Computed values

HSE06 gives intermetallic SrMgCu2Zn2 (space group P-3m1) a volume per atom of 20.3 Å³ per atom.
PBEsol predicts that InAlSb2 (space group Pmm2) has a volume per atom of 31.8 Å³ per atom.
r2SCAN predicts that ordered Sn0.25Si0.75 (space group Pmmn) (ε_biax = -0.75% in the (010) plane) has a volume per atom of 23.2 Å³ per atom.
HSE03 gives the francium silver gallium fluoride Fr2AgGaF6 (space group Fm-3m) (ε_biax = -0.75% in the (111) plane) a volume per atom of 18.1 Å³ per atom.
MACE-MPA-0 (machine-learned potential) predicts that orthorhombic ZnGeN2 (space group Pna2_1) (ε_biax = +2.25% in the (001) plane) has a volume per atom of 12.2 Å³ per atom. When unstrained ZnGeN2 (Pna21) is measured, the volume is 11.40 Å³/atom (diffraction).
r2SCAN predicts that Ag2GeS3 (space group Cc) (ε_biax = +1% in the (010) plane) has a volume per atom of 22.5 Å³ per atom. When unstrained Ag2GeS3 (Cmc21) is measured, the volume is 22.06 Å³/atom (diffraction).
PET-MAD-S 1.6 (machine-learned potential) gives intermetallic Nb5Pt3 (space group Cmmm) (remark: doubtful: it relaxed to a cell whose proportions differ from the given one's by over 8%) a volume per atom of 16.9 Å³ per atom.
HSE06+D3(BJ) predicts that Nb2CSe2 (space group R-3m) has a volume per atom of 16.1 Å³ per atom.